First-principles data

- ordered MoS1.5Se0.5 (P3m1, trigonal): HSE06 calculated widest gap near the Fermi level 1.237 eV, calculated gap between filled and empty levels 1.237 eV; vs experiment: MoS1.5Se0.5 (alloy, P63/mmc): optical gap = 1.79 eV (1 layer, photoluminescence)
- Ga5AlN6 (Cm), neutral Ga vacancy (site 4 of 5), 36-atom cell: PBE calculated widest gap near the Fermi level 1.639 eV, calculated gap between filled and empty levels 0.117 eV
- ordered ZnS0.5Se0.5 (P3m1, trigonal), As_Se, under +3% of biaxial strain in the (0001) plane, 11.1% As: B3LYP (remark: doubtful: the step to a band edge, which was taken from another method's bands, may not hold here) calculated widest gap near the Fermi level 1.667 eV, calculated gap between filled and empty levels 0.777 eV
- ClFeP (Pmn21, orthorhombic), neutral P_Cl, 24-atom cell: PBE calculated widest gap near the Fermi level 0.251 eV, calculated gap between filled and empty levels 0.251 eV